Within DFT (PBEsol), LaLuNb₂O₈ (space group Cm, #8) is found to have a volume of 13.2 Å³/atom.
CsZnAs (space group P6̄m2, #187) was studied in DFT (PBEsol), where its bulk modulus equals 33 GPa.
Within WC, TiIn₃ (space group I4/mmm, #139) is found to have a lowest optical phonon at the zone centre (negative if imaginary) of 81.66 cm⁻¹.
BaIn₂Ga₂ (space group I4/mmm, #139) was studied in DFT-LDA, where its theoretical band gap equals 0.00 eV.
Within PET-OMat-S (machine-learned potential), CoPdGe4 (space group R-3m) (-1% biaxial strain in the (0001) plane) is found to have a lowest optical phonon at the zone centre (negative if imaginary) of 72.15 cm⁻¹.
AsSeBr (space group P2₁/m, #11) was studied in rVV10, where its volume equals 27.3 Å³/atom.
InAl2NP2 (space group Cm) was studied in DFT (PBEsol), where its bulk modulus equals 99 GPa.
tin(IV) sulfide (space group Fd3̄m, #227) was studied in DFT-LDA (remark: without LO-TO splitting), where its highest zone-center phonon frequency equals 319 cm-1. In experiments on SnS2 (P-3m1), the highest zone-centre phonon is 339 cm⁻¹ (single crystal, room-temperature far-infrared reflectivity).